Computed values

Li3Hg [Fm-3m], +0.8% biaxial strain in the (110) plane
functional: MACE-MPA-0 (machine-learned potential)
V/N: 17.9 A^3/atom
observed: unstrained Li3Hg (Fm-3m): volume 17.65 Å³/atom (diffraction)

hexagonal HfMoN2 [P-6m2, hexagonal], pressure: 10 GPa
functional: PET-OMAD-S (machine-learned potential)
V/N: 10.3 A^3/atom

monoclinic GeCdZn2O4 [Pm, monoclinic]
functional: PBEsol
average nearest-neighbor distance at the 4-coordinate Ge site: 2.185 angstrom

trigonal NbSi7C4Ge4 [P3m1, trigonal]
functional: rev-vdW-DF2
density of states N(E) averaged over approximately E_F ± 0.4 eV: 0.296 states/eV per atom

trigonal Al2InGa3Sb6 [P31m, trigonal], +1.2% (0001) biaxial strain
functional: PBEsol
V/N: 30.3 A^3/atom

orthorhombic LaMn4Cu [Amm2, orthorhombic]
functional: PBE
magnetic moment per atom: 0.05 μ_B/atom

monoclinic Ti2VNb6O21 [Cm, monoclinic]
functional: PBE+U
maximum atom-resolved spin moment: 1.040 μB

2H-tungsten(IV) telluride [P6_3/mmc, hexagonal]
functional: optB88-vdW
theoretical band-gap energy: 0.85 eV
observed: WTe2 (1T' monolayer, Pmn21): band gap 0.06 eV (monolayer, film, ARPES)

rhombohedral BiAlO3 [R3m, rhombohedral]
functional: PBEsol
V/N: 11.1 A^3/atom

orthorhombic SnSrTi2O6 [Amm2, orthorhombic]
functional: PBEsol
V/N: 12.1 A^3/atom

orthorhombic BaMnOF4 [Fdd2, orthorhombic]
functional: r2SCAN
maximum atom-resolved spin moment: 2.680 μB

monoclinic Ba4InNbO8 [C2/m, monoclinic], +3% (100) biaxial strain
functional: HSE06@PBE
theoretical smallest valence-to-conduction band gap at the same k-point: 4.807 eV

tetragonal Cd2TiSiO6 [P4/mmm, tetragonal]
functional: SevenNet-l3i5 (machine-learned potential)
V/N: 10.6 A^3/atom

tetragonal Al3Sb2As [I-4m2, tetragonal]
functional: optB88-vdW
remark: without LO-TO splitting
highest Γ-point phonon frequency: 347 cm^-1

rhombohedral ordered GeSe0.5Te0.5 [R-3m, rhombohedral]
functional: PBE
V/N: 24.9 A^3/atom

Ta2W2Se7Te [P1], +2.4% uniaxial strain along [001]
functional: PBE
remark: doubtful
density of states N(E) averaged over approximately E_F ± 0.4 eV: 0.479 states/eV per atom